Computed values

* Pd-Cu-Sn compound Pd₃CuSn₄ in P3̄m1: PET-OMat-S (machine-learned potential) bulk modulus 89 GPa
* Ba₂GdInTe₅ (barium gadolinium indium telluride) in Cmc2₁: PBE+U energy of formation -1.55 eV per atom
* β-brass (CuZn): RPBE (remark: without LO-TO splitting) top optical phonon 185 cm⁻¹
* CaAl2 in I4/mmm: PET-OMAD-S (machine-learned potential) bulk modulus 44 GPa [lab value: CaAl2 (Fd-3m): bulk modulus = 47 GPa]
* Zr-Bi compound Zr₃Bi in P6₃/mmc: PET-OMAD-S (machine-learned potential) volume 22.2 Å³ per atom
* PtCoO₂ (platinum cobalt oxide) in R3̄m, -2.25% equibiaxial strain in (0001): DFT (PBE) lattice constant a 2.788 Å, lattice constant c 18.13 Å, density 11.67 g/cm³, mean distance to the nearest neighbour 1.927 Å, shortest distance from Co to its first shell of neighbours 1.897 Å, longest distance from Co to its first shell of neighbours 1.897 Å [lab value: unstrained PtCoO2 (delafossite, R-3m): a = 2.823, c = 17.808 Å (hexagonal setting, powder XRD)]
* Sr₂TiSnO₆ (strontium titanium tin oxide) in P4/mmm: DFT-LDA volume 12.4 Å³ per atom
* rhombohedral graphite (C) in R-3m, -2% biaxial strain in the (0001) plane: DFT-LDA energy relative to the unstrained cell 33.05 meV/atom, mean in-plane stress, positive in tension -30.01 GPa
* RuCoNiSi₆ (ruthenium cobalt nickel silicide) in I4mm: TPSS density of states within about 0.2 eV of the Fermi level 0.363 states/eV per atom
* MoCo₂Si (molybdenum cobalt silicide) in Fm3̄m, same cell size and shape as CrCo₂Si: AM05 net moment 0.28 μB per atom
* TiSiC₂ in Cm: r2SCAN meta-GGA (remark: doubtful) mean electron mass 4.80 electron masses
* GaAlP₂ (gallium aluminum phosphide) in P4̄m2, (001)-plane biaxial strain: +1%, cell clamped out of plane: DFT (PBE) hole mass (harmonic mean over directions) 0.271 m_e, energy relative to the unstrained cell 2.114 meV/atom, mean in-plane stress, positive in tension 1.729 GPa
* lithium hexafluorostannate in P3̄1m: DFT (PBEsol) volume 10.8 Å³ per atom
* marcasite-type nickel diantimonide, +2.4% equibiaxial strain in (001): DFT (PBE) longest distance from Ni to its first shell of neighbours 2.606 Å, strain normal to the (001) plane -2.488 %
* GeBiSbS₄ in Cm: rev-vdW-DF2 volume 23.9 Å³ per atom
* Ti-Ag-Ga compound TiAgGa₂ in Fm3̄m: DFT (PBE) elastic constant C12 84.12 GPa, elastic constant C44 20.30 GPa, largest spin moment on one atom 0.728 μB, Drude plasma energy (mean over directions) 4.493 eV, resistivity times mean free path, ρλ (mean over directions) 10.28 10⁻¹⁶ Ω m², Poisson's ratio (Hill average) 0.423
* NaGe₂N₃ in Cmc2₁: HSE06@PBE computed smallest direct gap 3.726 eV
* In2Ga3AlSb6 in P3m1, +3% shear strain between [1-100] and [11-20]: HSE06 hybrid DFT (remark: doubtful: the step to a band edge, which was taken from another method's bands, may not hold here) computed band gap 0.00 eV
* K3NaS2O8 in P-3m1: r2SCAN meta-GGA computed band gap 6.37 eV
* BiSbTa₂O₄S₄, 2D sheet: LAK mean electron mass 0.59 electron masses
* InGaAl₄N₆ (indium gallium aluminum nitride) in P3m1, +1.6% equibiaxial strain in (112̄0): DFT (PBEsol) volume 11.7 Å³ per atom
* silver plumbite in C2/c, -4.5% equibiaxial strain in (001): r2SCAN meta-GGA (remark: doubtful) hole mass (harmonic mean over directions) 1.054 m_e
* w-aluminum nitride: PBEsol+D3 longitudinal speed of sound in a polycrystal 10.48 km/s, transverse speed of sound in a polycrystal 6.019 km/s, elastic Debye temperature 911.4 K [lab value: longitudinal speed of sound = 11.27 km/s, transverse speed of sound = 6.27 km/s (ceramic, hot pressed, 1% porosity), Debye temperature = 1150 K (298 K)]
* calcium orthostannate in Pbam, -1% uniaxial deformation along [001]: HSE06@PBE computed band gap 4.36 eV [lab value: unstrained Ca2SnO4 (Pbam): band gap = 5.05 eV]